Simulation summary

compound & symmetry & case & theory & remark & result & observed \\
\hline
As$_2$Be$_4$PRb & C2/m, No. 12 & - & r²SCAN & - & average volume per atom 17.3 Å3/atom & - \\
MgO2 & Pa-3 & - & TM & - & formation energy from the elements -1.87 eV/atom & formation enthalpy = -148.9 kcal/mol (298 K) \\
CdPb$_2$S$_2$Se$_2$Sn & Pm, No. 6 & ε$_{biax}$ = +1.6% in the (100) plane, all other strains zero & GGA-PBEsol & - & strain energy 4.771 meV/atom; average in-plane stress (tensile positive) 1.960 GPa & - \\
CsAuC2 & P42/mmc & - & BLYP+D3(BJ) & doubtful & hole effective mass m$_h$* harmonically averaged over directions 0.856 m₀ & - \\
Sr2SnF8 & C2/m & - & LDA & - & theoretical energy band gap 4.33 eV & - \\
BaCu$_2$Sn$_2$Y & P-3m1, No. 164 & lattice fixed to that of BaYCu$_2$Pb$_2$ & SCAN & - & mean density of states in a window of roughly ±0.2 eV centred on E$_F$ 0.422 states/eV per atom & - \\
hexagonal La$_2$O$_3$ & P-3m1, No. 164 & shear strain of +4.5% between the [1-100] and [0001] directions & r²SCAN & doubtful & electron effective mass m* 1.35 m₀ & - \\
BeF$_4$Na$_2$ & I-42m, No. 121 & - & GGA-PBEsol & without LO-TO splitting & highest-frequency Γ mode without LO–TO splitting 793 cm^-1 & - \\
Sr$_{2}$Ca$_{2}$SiGe & Imma, no. 74 & -3% (001) biaxial strain & HSE & - & theoretical lowest direct band-gap energy E$_{dir}$ 0.805 eV; strain energy 10.25 meV/atom; average in-plane stress (tensile positive) -1.784 GPa & - \\
Cd6S5Se & R3m & at 1 GPa & GGA-PBEsol & - & average volume per atom 25.0 Å3/atom & - \\
NbMoCo & Cm & - & HSE & - & average volume per atom 14.5 Å3/atom & - \\
Hf2N2Se & P63/mmc & - & GGA-PBEsol & - & formation energy from the elements -1.74 eV/atom & - \\
MgLaAlO4 & Aem2 & - & r²SCAN & - & average volume per atom 13.1 Å3/atom & - \\
BeHgZn2S4 & R3m & - & PET-OMAD-S (machine-learned potential) & - & average volume per atom 19.2 Å3/atom & - \\
Hf$_2$O$_8$TaTi & C222, No. 21 & - & r²SCAN & not the ground state & formation energy from the elements -3.44 eV/atom & - \\
Al$_2$C$_6$Cl$_{10}$N$_2$S$_4$ & P-1, No. 2 & [001] axis strained uniaxially by -1% & HSE06+D3 & - & average volume per atom 23.1 Å3/atom & unstrained Al2C6Cl10N2S4 (P-1): volume = 22.63 Å³/atom (293 K, diffraction) \\
Al$_2$IrRh$_3$W$_2$ & Fmm2, No. 42 & - & AM05 & - & theoretical energy band gap 0.00 eV & - \\
fcc Ar & Fm-3m, No. 225 & - & rVV10 & doubtful & hole effective mass m$_h$* harmonically averaged over directions 2.315 m₀ & - \\
Zr3TiO8 & P-43m & -2.4% biaxial strain in the (001) plane & HSE & doubtful: two programs disagree under PBEsol & hole effective mass m$_h$* harmonically averaged over directions 2.621 m₀ & - \\
Fe$_6$MoTi$_5$ & Immm, No. 71 & - & r²SCAN & doubtful & net spin moment 0.18 μ_B/atom & - \\
Ge$_2$O$_8$TiZr & I-4, No. 82 & (001) plane strained biaxially by +1.2% & optB86b-vdW & - & hole effective mass m$_h$* harmonically averaged over directions 1.016 m₀ & - \\
HfIn$_5$Rh & P4/mmm, No. 123 & at p = 2 GPa & GGA-PBEsol & - & reflectance (589 nm) 54.56 %; refractive index at 589 nm 3.214; imaginary part of the refractive index at 589 nm 3.245; refractive index at 193 nm 0.920; imaginary part of the refractive index at 193 nm 2.489 & - \\
GeSeSnTe & R3m, No. 160 & +3% strain along [0001], no Poisson relaxation & rVV10 & - & theoretical energy band gap 0.28 eV & - \\
Ba$_3$OSc & Pm-3m, No. 221 & - & WC & - & formation energy from the elements -0.88 eV/atom & - \\